## InAlSb2 (space group P3m1)
r2SCAN results
bulk modulus: 49 GPa

## calcium bismuth niobium oxide (Ca₂BiNbO₆) (space group Amm2)
SevenNet-0 (machine-learned potential) results
bulk modulus: 43 GPa

## CSi₉ (space group I-4)
GFN1-xTB (tight binding) results
bulk modulus: 104 GPa

## ordered Hg₀.₅Zn₀.₅Se (space group P3m1), P3m1 order with 38% unlike pairs
Stillinger-Weber (force field) results
bulk modulus: 59 GPa

## LiNi2Si (space group P63/mmc)
SevenNet-l3i5 (machine-learned potential) results
bulk modulus: 129 GPa

## magnesium sulfide (MgS₂) (space group R-3m)
r2SCAN+D4 results
bulk modulus: 65 GPa

## BiSbSe₃ (space group R3m)
LDA results
bulk modulus: 47 GPa

## WSSe (space group P-3m1)
MACE-MPA-0+D3(BJ) (machine-learned potential) results
bulk modulus: 64 GPa

## Hg3SSe2 (space group I-4m2)
Stillinger-Weber (force field) results
bulk modulus: 57 GPa

## Na3N (space group P63/mmc)
PET-OMAD-S (machine-learned potential) results
remark: doubtful: the cell is unstable against strain in DFT
bulk modulus: 31 GPa

## layered hexagonal ScN
PET-MAD-S 1.6 (machine-learned potential) results
bulk modulus: 155 GPa
expt.: ScN (Fm-3m): bulk modulus = 221 GPa (powder, synchrotron XRD in a diamond anvil cell to 53.9 GPa)

## molybdenum indium selenide (Mo₄InSe₈) (space group F-43m)
MACE-MPA-0 (machine-learned potential) results
bulk modulus: 75 GPa

## Ir-Co-Ni-Al compound IrCoNi₂Al₄ (space group Pmmm)
PET-OMat-S (machine-learned potential) results
bulk modulus: 175 GPa

## ordered GaP₀.₂₅As₀.₅Sb₀.₂₅ (space group Pm)
PBEsol results
bulk modulus: 67 GPa

## tin nickel telluride (SnNiTe₂) (space group R-3m)
PET-OMat-S (machine-learned potential) results
bulk modulus: 59 GPa

## Ag-Co-Al compound Ag₂CoAl (space group P3m1)
PET-OMat-S (machine-learned potential) results
bulk modulus: 104 GPa

## magnesium gallium arsenide (MgGa₂As₂) (space group R-3m)
PBE results
bulk modulus: 56 GPa

## Y-Ag-Sn compound YAgSn (space group P-62m)
PBEsol results
bulk modulus: 84 GPa

## ordered In₁.₅Al₁.₅N₂As (space group P3m1)
MACE-MPA-0 (machine-learned potential) results
bulk modulus: 100 GPa

## ordered KIn₀.₅Ga₀.₅Se₂ (space group I-42m)
PBEsol results
bulk modulus: 25 GPa

## BeCd3S2Se2 (space group P3m1)
PBEsol results
bulk modulus: 60 GPa

## wurtzite GaAs (space group P6₃mc)
Tersoff (force field) results
bulk modulus: 74 GPa
expt.: GaAs (zincblende, F-43m): bulk modulus = 75.3 GPa

## FeCuBC (space group Amm2)
PET-OMat-S (machine-learned potential) results
remark: not the ground state
bulk modulus: 160 GPa

## RbMgHBr₂ (space group Pmmm)
MACE-MPA-0 (machine-learned potential) results
bulk modulus: 25 GPa

## Pt5AgCu3Al3 (space group P2/m)
EAM (force field) results
remark: doubtful: it relaxed to a cell whose proportions differ from the given one's by over 8%
bulk modulus: 185 GPa

## ScTaO4 (space group I-4m2)
PBEsol results
bulk modulus: 177 GPa

## cubic perovskite SrNbO3 (space group Pm-3m)
PET-OMat-S (machine-learned potential) results
bulk modulus: 168 GPa

## cubic perovskite SrZrO₃
PBE results
bulk modulus: 153 GPa
expt.: SrZrO3 (Pnma): bulk modulus = 157 GPa (powder, quoted from McKnight et al. and Knight and Bull)

## yttrium aluminum oxide (Y₃AlO₆) (space group R3)
SevenNet-0 (machine-learned potential) results
bulk modulus: 141 GPa

## ZnGeN₂ (space group R3m)
LDA results
bulk modulus: 172 GPa

## Mg-Bi compound Mg₃Bi (space group Pm-3m)
PET-OMAD-S (machine-learned potential) results
bulk modulus: 44 GPa

## Y₂PTe₂S (space group P-3m1)
SevenNet-0 (machine-learned potential) results
remark: doubtful: it relaxed to a cell whose proportions differ from the given one's by over 8%
bulk modulus: 74 GPa